First-principles data

Q: What does PET-OMAD-S (machine-learned potential) give for trigonal TiSi3C4 in P3m1 (+0.8% strain applied along the [0001] axis)?
A: The volume per atom is 11 A^3/atom.

Task: estimate the DFT-LDA result for trigonal SrZn2As2 in P-3m1.
Answer: volume per atom 21 A^3/atom

Q: What does optB88-vdW give for PH2F3 in Cmcm (at 1.5 GPa)?
A: The volume per atom is 10 A^3/atom.

Task: estimate the r2SCAN meta-GGA result for Ba2SrNa in F-43m.
Answer: volume per atom 56 A^3/atom

Task: estimate the MACE-MPA-0 (machine-learned potential) result for rhombohedral Rh2PtNiAl4 in R-3m.
Answer: volume per atom 13 A^3/atom

Q: What does rVV10 give for orthorhombic TaPt2 in Immm?
A: The volume per atom is 17 A^3/atom.
In experiments on TaPt2 (Cmcm), the volume is 15.90 Å³/atom (diffraction).

Task: estimate the r²SCAN+D3(BJ)-ATM result for rhombohedral RbCu4P3 in R-3m.
Answer: volume per atom 18 A^3/atom

Task: estimate the r2SCAN meta-GGA result for orthorhombic Rb4I3BrF4 in Amm2 (+1% strain applied along the [001] axis).
Answer: volume per atom 30 A^3/atom